r²SCAN gives a (11-20)-oriented surface of CaCu2Al intermetallic (#160) (film 4.2 angstroms in thickness) a work function Φ of 3.68 eV.
MS0 gives a neutral Hg vacancy (site 3 of 3) in cadmium mercury sulfide CdHg5S6 (#1) (24-atom simulation cell) a calculated largest spacing between adjacent energy levels near the Fermi level of 1.268 eV and a calculated highest occupied to lowest unoccupied eigenvalue gap of 0.125 eV.
HSE gives neutral Te on the Sb site in Na2AcSbTe4 (#10) (32-atom simulation cell) a calculated largest spacing between adjacent energy levels near the Fermi level of 0.809 eV and a calculated highest occupied to lowest unoccupied eigenvalue gap of 0.000 eV.
MS-B86bl predicts that Pb on the Bi site (site 1 of 2) in bismuth sulfide BiS2 (#12) (site fraction 1/12) has a calculated largest spacing between adjacent energy levels near the Fermi level of 1.183 eV and a calculated highest occupied to lowest unoccupied eigenvalue gap of 0.000 eV. Measurements on undoped BiS2 (C2/m) find an optical gap of 1.1 eV (at an unstated temperature, by UV-Vis-NIR spectroscopy).
HSEsol gives Rb2AgPS4(001) surface (#2) (film 10.1 angstroms in thickness) an ionisation energy of 4.70 eV.
MACE-MPA-0 (machine-learned potential) predicts that Fe4Co6NiPd5 intermetallic (#2) has a G_VRH of 64.60 GPa, a Hill Young's modulus E_H of 172.0 GPa, a Γ-point frequency of the computational cell's topmost phonon branch of 251.2 cm⁻¹, a ν_H of 0.331, a polycrystalline P-wave velocity of 5.220 km s⁻¹ and a shear sound speed (polycrystalline) of 2.623 km s⁻¹.
HSE predicts that a neutral P vacancy in KH3Cu2P2O8F2 (#12) (36-atom simulation cell) has a calculated largest spacing between adjacent energy levels near the Fermi level of 1.821 eV, a calculated highest occupied to lowest unoccupied eigenvalue gap of 1.561 eV, a total spin moment m_s of the cell of 7 Bohr magnetons and a largest on-site spin moment of 1.069 Bohr magnetons.
GGA-PBEsol gives a (11-20)-oriented surface of niobium copper selenide NbCuSe2 (#186) (film 5.3 angstroms in thickness) a DOS within ~0.2 eV of E_F of 0.443 states/eV per atom.
WC gives Nb3Mo9Al4 (P-4m2) a DOS within ~0.4 eV of E_F of 0.570 states/eV per atom.
r²SCAN predicts that ordered Sc0.2In0.6Al0.2N (#44) has a conduction-band effective mass of 0.16 m₀.
LDA predicts that a (110)-oriented surface of Y4AgZn intermetallic (#123) (film 10.0 angstroms in thickness) has a DOS within ~0.2 eV of E_F of 1.375 states/eV per atom.
GGA-PBEsol predicts that the (101) surface of Ti2IrGe2 (P4/mnc) (9.6 Å film) has a work function Φ of 4.59 eV.
HISS predicts that a (010)-oriented surface of magnesium silver indium selenide Mg2AgInSe4 (#8) (film 6.4 angstroms in thickness) has an ionisation energy of 6.14 eV.
rVV10 gives AsSeCl (#12) (remark: without LO-TO splitting) a maximum zone-center phonon frequency (no LO-TO splitting) of 254 cm⁻¹.
GGA-PBEsol gives In substituting for Ag in MgY3Ag4 (P4/mmm) (1 in 16) a substitution energy E_sub of -0.43 eV.
r2SCAN+D3(BJ)+SOC predicts that the lanthanum palladium silver germanide La2PdAgGe2 (#187) has a DOS within ~0.2 eV of E_F of 0.536 states/eV per atom.